DFT results

Within HSE06+D3, Li3PS4 in I-42m, No. 121 is found to have a volume of 18.2 Å³ per atom. KAu2Cd4 in P42/mnm was studied in PBEsol, where its volume equals 22.8 Å³ per atom. Within HSE06, Mg5SrP4 in P-3m1, No. 164 is found to have a volume of 21.2 Å³ per atom. Within r2SCAN, AlHf2Si2 in P4/mbm, No. 127 is found to have a volume of 16.6 Å³ per atom. Within r2SCAN+U, V2MnBaNa2O8 in P-3, No. 147 is found to have a volume of 13.7 Å³ per atom. GaY3O in Cmcm, No. 63 was studied in r2SCAN, where its volume equals 21.1 Å³ per atom. BeCd2O3 in Cmc21, No. 36 was studied in r2SCANh, where its volume equals 11.9 Å³ per atom. jervisite (ScNaSi2O6) was studied in r2SCAN, where its volume equals 11.4 Å³ per atom. Experiment gives it a volume of 11.38 Å³/atom (diffraction). Within r2SCAN, Ga3Pt2 in P-3m1, No. 164 is found to have a volume of 16.4 Å³ per atom. When it is measured, the volume is 15.95 Å³/atom (diffraction). Fe6AlGe in R-3m was studied in r2SCAN, where its volume equals 12.0 Å³ per atom. Within r2SCAN, Ta4CoGe in P4/mcc is found to have a volume of 16.1 Å³ per atom. Within r2SCAN+rVV10, Zr5Sb3S in P63/mcm, No. 193 is found to have a volume of 20.8 Å³ per atom. Ru5TaHf4 in P4/mmm, No. 123 was studied in r2SCAN, where its volume equals 16.6 Å³ per atom. Within r2SCAN, Cu3PbS4 in I-42m, No. 121 is found to have a volume of 19.9 Å³ per atom. K2SnS2 in P21/c was studied in r2SCAN+rVV10, where its volume equals 31.1 Å³ per atom. AlMgSc3 in Cmcm, No. 63 was studied in r2SCAN+rVV10, where its volume equals 21.7 Å³ per atom.